formula & space group & case & method & remark & result & experimental value \\
\hline
Ta3Nb4 & I4/mmm & +0.75% biaxial strain in the (110) plane & r2SCAN & - & lattice parameter a 3.302 angstrom; c-axis length 23.27 angstrom; density 11.97 g cm⁻³; avg. NN distance r$_{NN}$ 2.846 angstrom; minimum first-shell coordination distance d$_{min}$ of Nb 2.839 angstrom; distance from niobium to the furthest atom in its first coordination sphere 2.889 angstrom & - \\
ScNaSSe & P3m1, no. 156 & - & HSE06 & - & volume 23.9 Å³/atom & - \\
ZrV2N3 & P4/nmm & - & rev-vdW-DF2 & doubtful: it includes the strain energy of another functional's geometry & formation energy from the elements -1.34 eV/atom & - \\
GaBiAg$_{2}$O$_{4}$ & P-3m1, no. 164 & - & HSE06 & - & computed smallest direct gap 2.701 eV; orientationally averaged effective hole mass (harmonic average) 1.823 m_e; G$_{VRH}$ 22.86 GPa; VRH Young's modulus 64.11 GPa; C$_{11}$ 121.0 GPa; C$_{12}$ 82.23 GPa & - \\
GaAl$_{2}$InBAs$_{5}$ & Cm, no. 8 & - & PBE0 & - & computed VBM–CBM gap 1.94 eV & - \\
Al$_{2}$ScIn$_{2}$N$_{5}$ & R3m, no. 160 & same cell size and shape as In$_{2}$GaAl$_{2}$N$_{5}$ & vdW-DF-C09 & - & computed smallest direct gap 1.343 eV & - \\
low quartz (silicon dioxide) & - & - & LDA & - & volume 12.2 Å³/atom & volume = 12.55 Å³/atom (diffraction) \\
Cs2TlVSe4 & I-42m & -1.5% uniaxial strain along [110] & PBEsol & - & lowest q = 0 optical phonon frequency ν$_{opt}$ (minus sign if imaginary) 31.64 cm-1 & - \\
BiCaPb$_{2}$Br$_{2}$Cl & P4/mmm, no. 123 & - & r2SCAN & - & electronic DOS in a window of about ±0.2 eV centered on the Fermi energy 0.131 states/eV per atom & - \\
TiNi4 & I4/m & - & optPBE-vdW & - & volume 11.8 Å³/atom & - \\
Ti2As & I4/mmm & - & PET-OMat-S (machine-learned potential) & - & lowest q = 0 optical phonon frequency ν$_{opt}$ (minus sign if imaginary) 113.9 cm-1 & - \\
BaAg3Si & R3m & - & HSE12s & - & electronic DOS in a window of about ±0.2 eV centered on the Fermi energy 0.332 states/eV per atom & - \\